## Cu₂CdO₃ (#156), biaxial ε∥ = +0.8%, (0001) plane
PBEsol results
ε⊥ (normal to the (0001) plane): -0.802 %

## Mn₄Y₃LaO₁₂ (#111)
r2SCAN results
net spin moment: 0.8 Bohr magnetons per atom

## wurtzite InP (#186)
PBE results
Hill shear modulus: 31.33 GPa
E_Hill: 80.17 GPa
energy difference ΔE with respect to the R3̄m phase: -100.0 meV/atom
lab value: InP (F-43m): shear modulus 33 GPa, Young's modulus 86 GPa

## InGaAl2P4 (Pm)
PBE results
ΔHf: -0.5 eV/atom

## ScAlO3 (P4/mbm)
PBEsol results
remark: without LO-TO splitting
ω_max(Γ): 885 cm⁻¹

## Ga2AlP2As (I-4m2)
PBE0@PBE results
theoretical energy band gap: 2.7 eV

## ordered W₀.₂₅Mo₀.₇₅S₂, free-standing 2D crystal, uniaxial strain of +4.5% parallel to the shortest primitive vector
Stillinger-Weber (force field) results
strain energy: 17.04 meV/atom
uniaxial membrane stress (negative in compression): 4.172 N/m

## ZnCuSc (#63)
PBEsol results
calculated density: 6.148 g/cm³
mean distance to the closest neighbouring atom: 2.590 Å
lattice constant a: 4.138 Å
unit-cell edge length b: 8.924 Å
lattice parameter c: 5.086 Å
average Cu-site bond length (11 nearest neighbors): 2.728 Å

## GaCuO₂ (#160)
SevenNet-0 (machine-learned potential) results
ΔHf: -1.1 eV/atom

## 1T-NbTe2 (P-3m1), +1.5% biaxial strain in the (0001) plane
vdW-DF-C09 results
remark: without LO-TO splitting
ω_max(Γ): 251 cm⁻¹
lab value: unstrained NbTe2 (monoclinic distorted 1T, C2/m): highest zone-centre phonon 254.1 cm⁻¹ (Raman spectroscopy)

## Li₂P₃ (#12), at 3 GPa
PBE+D3(BJ) results
maximum first-shell bond length around lithium: 2.475 Å
volume strain εV: -5.869 %

## NbWMo (Fmm2), +1.2% biaxial strain in the (001) plane
PBEsol results
maximum first-shell bond length around niobium: 2.792 Å
ε⊥ (normal to the (001) plane): -1.088 %

## Ga₂In₃N₃As₂ (#44)
PBEsol results
remark: doubtful: it includes the strain energy of another functional's geometry
ΔHf: -0.1 eV/atom

## Ta₃C₂ (#194)
PBEsol results
density of states N(E) averaged over approximately EF ± 0.2 eV: 0.576 states/eV per atom

## SrCaCd4Sb4 (P-3m1), -0.5% biaxial strain in the (0001) plane
PBEsol results
strain energy: 0.514 meV/atom
average in-plane stress (tensile positive): -0.474 GPa

## cubic Laves phase Pt₂Ca
r2SCAN results
density of states N(E) averaged over approximately EF ± 0.2 eV: 0.652 states/eV per atom